First-principles data

Ge2Si (I4/mmm) was studied in PET-OMAD-S (machine-learned potential), where its cell volume per atom equals 17 A^3/atom.

hexagonal MoSeS (molybdenum sulfide selenide) (P-6m2) was studied in PBE+D3(BJ), where its cell volume per atom equals 18 A^3/atom.

trigonal WSiC2 (P3m1) was studied in PBEsol, where its cell volume per atom equals 12 A^3/atom.

orthorhombic Ti4VCN4 (Immm) (-0.8% equibiaxial strain in (001)) was studied in GFN1-xTB (tight binding), where its cell volume per atom equals 9 A^3/atom.

Within GFN1-xTB (tight binding), 4H-SiC (P63mc) (+3% biaxial strain in the (0001) plane) is found to have a cell volume per atom of 12 A^3/atom. Experimentally, unstrained SiC (R3m) has a volume of 10.35 Å³/atom (diffraction).

monoclinic WAl3N4 (P2/m) was studied in PET-OMat-S (machine-learned potential), where its cell volume per atom equals 9 A^3/atom.

hexagonal MoReTe4 (P-6m2) (pressure: 1.5 GPa) was studied in rVV10, where its cell volume per atom equals 26 A^3/atom.

Within CHGNet 0.3.0 (machine-learned potential), Ni (Fm-3m) is found to have a cell volume per atom of 11 A^3/atom. Experiment gives it a volume of 10.94 Å³/atom (293 K, diffraction).

Within PBEsol, orthorhombic Hf2ZrTiO8 (Cmmm) (-1.2% equibiaxial strain in (010)) is found to have a cell volume per atom of 12 A^3/atom.

orthorhombic BaMnSTe (Pmm2) was studied in PBE, where its cell volume per atom equals 30 A^3/atom.

Within PBE, rhombohedral ZrWC2 (R-3m) is found to have a cell volume per atom of 12 A^3/atom.

Within PBEsol, monoclinic Cs2BiSbO4 (C2) (ordered C2 structure with 33% unlike-atom pairs) is found to have a cell volume per atom of 24 A^3/atom.